## monoclinic Mg₂CdO₃ (space group C2/m, monoclinic), under biaxial strain of -1.5% in the (100) plane
DFT (PBEsol) results
computed E_gap: 2.0 eV

## trigonal CuZnO₂ (space group P3m1, trigonal)
PBE+D3(BJ) results
remark: doubtful: it includes the strain energy of another functional's geometry
formation enthalpy: -0.8 eV per atom

## orthorhombic PdNiGeSi (space group Pmn2₁, orthorhombic)
SevenNet-l3i5 (machine-learned potential) results
volume: 14 Å^3/atom

## BaMg2Bi2 (space group P-3m1), +2.4% uniaxial strain along [0001]
PET-OMat-S (machine-learned potential) results
minimum optical phonon frequency ω_min at the Γ point (imaginary modes negative): 46.25 1/cm

## orthorhombic SnWO₅ (space group Amm2, orthorhombic)
SevenNet-l3i5 (machine-learned potential) results
volume: 15 Å^3/atom

## auricupride (AuCu₃), lattice fixed to that of PdCu₃
DFT (r2SCAN) results
bulk modulus B: 205 GPa
experiment: unstrained AuCu3 (Pm-3m): bulk modulus = 152 GPa

## Bi4Se3Te3, sheet
DFT (PBE) results
computed E_gap: 0.8 eV

## HfGeSi2O8 (space group Pmmm), at 20 GPa
revTPSS results
electron effective mass m*: 0.54 m_0

## antifluorite beryllium carbide, under biaxial strain of +1.6% in the (110) plane
DFT (LDA) results
volume: 7 Å^3/atom
experiment: unstrained Be2C (Fm-3m): volume = 6.77 Å³/atom (diffraction)

## L12 FeNi₃
DFT (r2SCAN) results
volume: 11 Å^3/atom
experiment: volume = 11.14 Å³/atom (diffraction)

## orthorhombic Ta₂VC₃ (space group Immm, orthorhombic), under biaxial strain of +1.5% in the (100) plane
SCAN results
density of states within about 0.2 eV of the Fermi energy: 0.408 states/eV per atom

## AlTaO4 (space group I41/amd)
DFT (r2SCAN) results
elastic modulus C33: 463.5 GPa
elastic modulus C44: 88.69 GPa
Poisson's ratio (Voigt–Reuss–Hill average): 0.329
isotropic aggregate V_P: 7.524 km/s
shear sound speed (polycrystalline): 3.799 km/s
Debye temperature from elastic constants: 577.8 K

## trigonal Sc₂InN₃ (space group P-3m1, trigonal), under biaxial strain of -1.2% in the (0001) plane
DFT (PBE) results
a-axis lattice constant: 3.208 Å
lattice parameter c: 7.894 Å
ρ: 5.825 g/cm^3
average nearest-neighbor distance: 2.253 Å
shortest N–neighbor distance in the first coordination shell: 2.235 Å
d_max from N to its first coordination shell: 2.317 Å

## cubic Sc₃AlN₄ (space group P-43m, cubic)
DFT (LDA) results
hole conductivity effective mass (directional harmonic mean): 1.916 m_0

## SnSi3Ge4 (space group Amm2), -3% biaxial strain in the (010) plane, other dimensions held
DFT (PBEsol) results
strain-induced change in total energy: 23.10 meV/atom
avg. in-plane stress (+ = tension): -5.566 GPa

## orthorhombic In₂TeS (space group Amm2, orthorhombic)
PET-OMat-S (machine-learned potential) results
Γ-point frequency of the computational cell's topmost phonon branch: 296.5 1/cm
energy relative to the Fmmm ordering: 0.633 meV/atom

## monoclinic bismuth (Bi) (space group C2/m, monoclinic)
DFT (PBEsol) results
volume: 32 Å^3/atom
experiment: Bi (R-3m): volume = 34.99 Å³/atom (4 K, diffraction)

## orthorhombic SrCaRu₂O₆ (space group Imm2, orthorhombic), under uniaxial strain of +1% in the [100] direction
WC results
computed E_gap: 0.0 eV

## tetragonal GeScSbTe₄ (space group I-4m2, tetragonal), under uniaxial strain of -0.75% in the [001] direction
DFT (PBE) results
a-axis lattice constant: 6.029 Å
lattice parameter c: 11.93 Å
ρ: 5.740 g/cm^3
average nearest-neighbor distance: 2.947 Å
shortest Te–neighbor distance in the first coordination shell: 2.935 Å
d_max from Te to its first coordination shell: 3.031 Å

## tetragonal TaV₄Si₃ (space group I4/mcm, tetragonal)
DFT (r2SCAN) results
ρ: 7.136 g/cm^3
average nearest-neighbor distance: 2.459 Å
a-axis lattice constant: 9.460 Å
lattice parameter c: 4.878 Å
mean Ta-site bond distance (CN = 6): 2.558 Å

## zinc-blende InSb (space group F-43m), +2% biaxial strain in the (111) plane
DFT (PBE) results
volume: 38 Å^3/atom
experiment: unstrained InSb (F-43m): volume = 33.98 Å³/atom (diffraction)

## trigonal HfWCN (space group P3m1, trigonal)
DFT (PBEsol) results
volume: 11 Å^3/atom

## Ca2HfSnO6 (space group C2/m)
LAK results
computed E_gap: 5.1 eV

## tetragonal TaCoAl₂ (space group I-4m2, tetragonal)
vdW-DF-C09 results
remark: doubtful: it includes the strain energy of another functional's geometry
formation enthalpy: -0.2 eV per atom